Calculated properties

tetragonal CoNiTe2O2 (space group P4mm, #99), (001)-plane biaxial strain: -1.2% | TASK | calculated band-gap energy: 0.00 eV
Pb5STe4 (space group R-3m) | MACE-MPA-0 (machine-learned potential) | volume per atom: 33.7 Å3/atom
tetragonal GeSi2 (space group I41/amd, #141), (001)-plane biaxial strain: +2.4% | DFT (r2SCAN) | (001) out-of-plane strain: -1.715 %
tetragonal WNi3Zn2 (space group P4/mmm, #123) | DFT (r2SCAN) | formation enthalpy: -0.15 eV atom⁻¹
La3GaO (space group P4/mmm) | DFT (r2SCAN) | calculated band-gap energy: 0.00 eV
tetragonal YScRuAg (space group P4mm, #99) | hybrid DFT (HSE06) | DOS near EF (about ±0.2 eV): 0.423 states/eV per atom | mean magnitude of the group velocity on the Fermi surface: 6.010 10⁵ m/s
Ba2Cd3Ge (space group R-3m) | hybrid DFT (HSE06) | softest optical mode frequency at q = 0 (negative if unstable): 38.70 cm-1
rhombohedral LiFeF6 (space group R-3, #148), strained +1.8% in shear between [0001] and [11-20] | PBEsol0 | largest local magnetic moment (spin contribution): 2.550 μB | strain energy: 0.223 meV per atom | shear stress component: 0.332 GPa
triclinic CaLaZnNbO6 (space group P1, #1) | hybrid DFT (HSE06) | calculated Eg^dir: 5.097 eV
cubic CaAg2La (space group Fm-3m, #225), with the lattice vectors of CaMg2La | DFT (PBEsol) | EPC constant λ: 0.609 | electron mean free path (EMFP) at room temperature: 3.632 nm
AlInGa2O4F4 (space group Amm2) | DFT (r2SCAN) | volume per atom: 12.0 Å3/atom
tetragonal SrCuGa3 (space group I4mm, #107) | DFT (PBEsol) | softest optical mode frequency at q = 0 (negative if unstable): 83.64 cm-1 | basal-plane resistivity due to electron-phonon scattering at room temperature: 11.40 micro-ohm cm | c-axis electron-phonon resistivity at room temperature: 14.83 micro-ohm cm | EPC constant λ: 0.418 | electron mean free path (EMFP) at room temperature: 10.02 nm
trigonal Al3N2As (space group P3m1, #156) | DFT (PBEsol) | volume per atom: 13.5 Å3/atom
tetragonal ordered Ge0.25Si0.75 (space group I-42d, #122), uniaxial strain ∥ [100]: -1.5% | GFN1-xTB (tight binding) | volume per atom: 22.4 Å3/atom
tetragonal TaRu5Si4 (space group P4/mmm, #123) | GAM (remark: without LO-TO splitting) | top zone-centre optical mode: 479 cm-1
rhombohedral ordered AlP0.6As0.4 (space group R3m, #160) | DFT (PBEsol) | volume per atom: 21.4 Å3/atom
MgCd2ZnSTe3 (space group Amm2) | mTASK | hole conductivity effective mass (directional harmonic mean): 0.369 m_0
cubic MgTe (space group F-43m, #216) | DFT (PBEsol) | volume per atom: 33.4 Å3/atom; vs measured: MgTe (P63mc): volume 32.42 Å³/atom (diffraction)
rhombohedral PbP2Te4 (space group R-3m, #166) | r²SCAN+rVV10 | volume per atom: 28.0 Å3/atom
MoRu3 (space group P63/mmc) | DFT (r2SCAN) | softest optical mode frequency at q = 0 (negative if unstable): 118.7 cm-1
tetragonal RbCuC2 (space group P4/mmm, #123) | DFT (r2SCAN) | calculated band-gap energy: 1.95 eV
K2H2Te (space group C2/c) | DFT (r2SCAN) (remark: without LO-TO splitting) | top zone-centre optical mode: 4269 cm-1
In4AsPSb2 (space group Cm) | DFT (r2SCAN) | softest optical mode frequency at q = 0 (negative if unstable): 36.41 cm-1
cubic TlPN2 (space group Fd-3m, #227), with the lattice vectors of CsPN2 | DD-PBE0 | calculated Eg^dir: 1.980 eV